As measured, SiC (24-layer polytype, R3m) has a volume of 10.37 Å³/atom (diffraction).
Task: estimate the r2SCAN result for silicon carbide (SiC) (P3m1).
Answer: volume per atom 10 Å³/atom

Q: What does vdW-DF-cx give for In2Ga3Sb5 (I-4m2) (+2.4% biaxial strain in the (001) plane, other dimensions held)?
A: The average in-plane stress (tensile positive) is 2.154 GPa.